| formula | symmetry | case | theory | mean atomic volume [Å³/atom] | experimental value |
|---|---|---|---|---|---|
| RuOsAl2 intermetallic | P4/mmm | - | PET-OMAD-S (machine-learned potential) | 13.3 | - |
| fluorite-type strontium dichloride | - | - | PET-OMat-S (machine-learned potential) | 29.1 | volume 28.23 Å³/atom (diffraction) |
| YSeH | P-6m2 | +0.8% uniaxial strain parallel to [11-20] | optB86b-vdW | 16.5 | - |
| NaGe2 (sodium germanide) | P-3m1 | - | LDA | 22.3 | - |
| CuZn2O3 | I4/mmm | - | SevenNet-l3i5 (machine-learned potential) | 9.9 | - |
| AlB2-type scandium diboride | - | under 1.5 GPa pressure | PET-MAD-S 1.6 (machine-learned potential) | 10.0 | ScB2 (P6/mmm) at ambient pressure: volume 10.08 Å³/atom (diffraction) |
| fcc calcium metal | Fm-3m | - | AM05 | 41.3 | volume 43.93 Å³/atom (298 K, diffraction) |
| PdAuSnSb (palladium gold tin antimonide) | P3m1 | - | r2SCAN | 21.8 | - |